According to PBE0@PBE, a (110) slab of rock-salt RbBr (film 9.9 angstroms in thickness) has an ionization potential of 6.76 eV.
According to rev-vdW-DF2, VOCl (space group Pmmn, orthorhombic) has a density of states N(E) averaged over approximately EF ± 0.2 eV of 0.788 states/eV per atom, a spin polarization P close to the Fermi level of 100 % and a maximum spin magnetic moment on a single atom of 1.869 μB. When it is measured, the ordered moment is 1.3 μB (for V, roughly, at 2 K, by neutron diffraction, on a powder).
At the rSCAN level, the (11-20) surface of Cu2SeBr (space group R3m) (3.9 Å film) shows a calculated band gap of 0.00 eV.
According to HSE06@PBE, a (001) slab of α-cristobalite SiO2 (space group P41212, tetragonal) (film 5.2 angstroms in thickness) has a calculated lowest direct band-gap energy E_dir of 5.350 eV. In experiments on bulk SiO2 (P42/mnm), the optical gap is 8.75 eV (single crystal, 290 K, optical absorption threshold).
At the rev-vdW-DF2 level, the neutral V_{Se} defect (next to 3 Sb) in GeBiSbSe4 (space group R3m, rhombohedral) (28-atom cell, μi = μi(pure element)) shows an E_form of 1.64 eV.
At the GGA-PBEsol level, the N_{O} defect (site 3 of 5) in ordered Mg0.125Zn0.875O (space group Amm2, orthorhombic) (doped with 6.25% nitrogen) (remark: doubtful: the moment doesn't fit the electron count, so bands are partly filled on this k-mesh) shows a total magnetization of the cell of 0.581 μB and a maximum spin magnetic moment on a single atom of 0.204 μB.
At the LDA level, a (10-10) slab of AuAgSn2 (space group P-3m1, trigonal) (film 3.7 angstroms in thickness) shows a specific surface energy of 0.71 J m⁻².
According to MACE-MPA-0 (machine-learned potential), AgCuAl (space group P3m1) has a lowest optical phonon frequency at Γ (imaginary shown as negative) of 77.38 1/cm.
At the optB86b-vdW level, a 2D sheet of BiSbSe3 (space group R3m, rhombohedral) (1 layer thick) shows an ionization potential of 5.82 eV.
According to PET-MAD-S 1.6 (machine-learned potential), the neutral Cu_{i} defect in Si3CGe2 (space group P3m1, trigonal) (24-atom cell, μi = μi(pure element)) has an E_form of 1.11 eV.
At the WC level, the neutral Cd_{Au} defect in AuCd (space group R-3m, rhombohedral) (cell size N_atoms = 32) shows a density of states N(E) averaged over approximately EF ± 0.4 eV of 0.278 states/eV per atom.
According to GGA-PBE, a (010) slab of RbAuBr3 (space group C2/m, monoclinic) (film 7.5 angstroms in thickness) has an electron affinity (EA) of 5.28 eV.